First-principles data

cubic Al1 Hf1 Li1 Pt1 [F-43m, cubic]
functional: DD-RSH-CAM
computed largest eigenvalue gap in the neighborhood of the Fermi level: 1.619 eV
computed ε(lowest unoccupied) − ε(highest occupied): 1.619 eV

trigonal Hf2 S2 Se4 Zr1 [P-3m1, trigonal], point defect Nb_Zr, substituted fraction x = 1/4
functional: HSE06+D3(BJ)
computed largest eigenvalue gap in the neighborhood of the Fermi level: 0.282 eV
computed ε(lowest unoccupied) − ε(highest occupied): 0.000 eV

rhombohedral Pb1 S2 Sn1 [R-3m, rhombohedral]
functional: HSE06
computed largest eigenvalue gap in the neighborhood of the Fermi level: 0.204 eV
computed ε(lowest unoccupied) − ε(highest occupied): 0.204 eV
experimental value: Pb1 S2 Sn1 (Pnma): optical gap 1.05 eV

tetragonal C2 Mg1 [P42/mnm, tetragonal]
functional: DD-r²SCANH
computed largest eigenvalue gap in the neighborhood of the Fermi level: 4.803 eV
computed ε(lowest unoccupied) − ε(highest occupied): 4.803 eV

monoclinic Mg2 S4 Se1 Zn3 [Cm, monoclinic], neutral point defect V_Zn (next to 3 S and 1 Se), 30-site supercell
functional: HSE06
computed largest eigenvalue gap in the neighborhood of the Fermi level: 2.628 eV
computed ε(lowest unoccupied) − ε(highest occupied): 0.000 eV
maximum local spin moment: 0.427 μ_B

orthorhombic As1 Ga2 In2 P3 [Fmm2, orthorhombic]
functional: evGW@r²SCAN
computed largest eigenvalue gap in the neighborhood of the Fermi level: 1.387 eV
computed ε(lowest unoccupied) − ε(highest occupied): 1.387 eV

orthorhombic ordered ZnS0.75Se0.25 [Pmc21, orthorhombic], point defect Ga_Zn (site 2 of 4), substituted fraction x = 1/16
functional: CAM-B3LYP
computed largest eigenvalue gap in the neighborhood of the Fermi level: 2.301 eV
computed ε(lowest unoccupied) − ε(highest occupied): 0.000 eV

alpha-Cu3V2O8, point defect Ta_V, substituted fraction x = 1/4
functional: HSE06
computed largest eigenvalue gap in the neighborhood of the Fermi level: 2.862 eV
computed ε(lowest unoccupied) − ε(highest occupied): 2.862 eV
total magnetic moment per cell: 6 μ_B
maximum local spin moment: 0.760 μ_B
experimental value: undoped Cu3V2O8 (P-1): band gap 2.18 eV (powder, diffuse reflectance)

InGa3P3As [Amm2], neutral P-on-In antisite, 32-atom cell
functional: r2SCAN
computed largest eigenvalue gap in the neighborhood of the Fermi level: 0.405 eV
computed ε(lowest unoccupied) − ε(highest occupied): 0.076 eV

orthorhombic Cd1 Cl3 K1 [Imma, orthorhombic], point defect O_Cl (4-fold site), substituted fraction x = 1/18
functional: LDA
remark: doubtful
computed largest eigenvalue gap in the neighborhood of the Fermi level: 1.507 eV

monoclinic S2 Se1 Te3 Zn6 [Cm, monoclinic], neutral point defect O_i, 36-site supercell
functional: PBEsol0
computed largest eigenvalue gap in the neighborhood of the Fermi level: 2.503 eV
computed ε(lowest unoccupied) − ε(highest occupied): 2.503 eV

orthorhombic Mg2 O7 Sr1 Ti2 [Imm2, orthorhombic], neutral point defect V_Ti, 24-site supercell
functional: DD-r²SCANH
computed largest eigenvalue gap in the neighborhood of the Fermi level: 1.375 eV
computed ε(lowest unoccupied) − ε(highest occupied): 0.000 eV
total magnetic moment per cell: 4 μ_B
maximum local spin moment: 0.817 μ_B

monoclinic Ge1 Hf1 N4 Si1 [Cm, monoclinic], neutral point defect Ge_Si (3-fold site), 28-site supercell
functional: HSE06
computed largest eigenvalue gap in the neighborhood of the Fermi level: 2.468 eV
computed ε(lowest unoccupied) − ε(highest occupied): 2.468 eV

tetragonal As1 Ga1 In1 P1 [P-4m2, tetragonal]
functional: PBEsol
computed largest eigenvalue gap in the neighborhood of the Fermi level: 0.381 eV
computed ε(lowest unoccupied) − ε(highest occupied): 0.381 eV

Y3Sc3In2N8 [P2/m]
functional: HSEsol
computed largest eigenvalue gap in the neighborhood of the Fermi level: 1.748 eV
computed ε(lowest unoccupied) − ε(highest occupied): 1.748 eV

NaLiY2F8 [Cmcm], neutral F vacancy (next to 1 Li, 1 Na and 2 Y), 24-atom cell
functional: HSE06
computed largest eigenvalue gap in the neighborhood of the Fermi level: 6.493 eV
computed ε(lowest unoccupied) − ε(highest occupied): 1.544 eV
total magnetic moment per cell: 1 μ_B
maximum local spin moment: 0.077 μ_B

cubic Co1 P1 Se1 [P213, cubic], neutral point defect Co_Se, 48-site supercell
functional: HSE06
remark: doubtful
computed largest eigenvalue gap in the neighborhood of the Fermi level: 0.623 eV
computed ε(lowest unoccupied) − ε(highest occupied): 0.000 eV
total magnetic moment per cell: 1 μ_B
maximum local spin moment: 2.091 μ_B

orthorhombic Al1 In3 N8 Sc4 [Pmm2, orthorhombic], neutral point defect Al_Sc (site 1 of 3), 32-site supercell
functional: HSE06
computed largest eigenvalue gap in the neighborhood of the Fermi level: 1.631 eV
computed ε(lowest unoccupied) − ε(highest occupied): 1.631 eV

monoclinic Ag1 O7 Sc1 V2 [C2, monoclinic]
functional: HSE06
computed largest eigenvalue gap in the neighborhood of the Fermi level: 3.538 eV
computed ε(lowest unoccupied) − ε(highest occupied): 3.538 eV

Li3VF6 [C2/c], neutral F vacancy (site 1 of 9), 60-atom cell
functional: HISS
remark: doubtful
computed largest eigenvalue gap in the neighborhood of the Fermi level: 3.474 eV

rhombohedral Ga3 N2 P1 [R3, rhombohedral], point defect Mn_Ga (next to 3 N and 1 P), substituted fraction x = 1/24
functional: GW (G0W0 from HSE06)
remark: doubtful
computed largest eigenvalue gap in the neighborhood of the Fermi level: 1.001 eV
computed ε(lowest unoccupied) − ε(highest occupied): 1.001 eV

Al3N2P [I-4m2], Se substituting for P, 1 in 9
functional: HSE06
computed largest eigenvalue gap in the neighborhood of the Fermi level: 0.707 eV
computed ε(lowest unoccupied) − ε(highest occupied): 0.000 eV

monoclinic Ba2 C1 I2 N2 [C2/m, monoclinic], neutral point defect V_Ba, 28-site supercell
functional: PBEsol
remark: doubtful: the moment doesn't fit the electron count, so bands are partly filled on this k-mesh
computed largest eigenvalue gap in the neighborhood of the Fermi level: 3.422 eV
computed ε(lowest unoccupied) − ε(highest occupied): 0.000 eV

tetragonal H5 Rb3 Zn1 [I4/mcm, tetragonal], point defect Cu_Zn, substituted fraction x = 1/4
functional: vdW-DF-C09
remark: doubtful: the cell's symmetry or starting geometry may have kept it from a lower structure
computed largest eigenvalue gap in the neighborhood of the Fermi level: 3.144 eV
computed ε(lowest unoccupied) − ε(highest occupied): 0.000 eV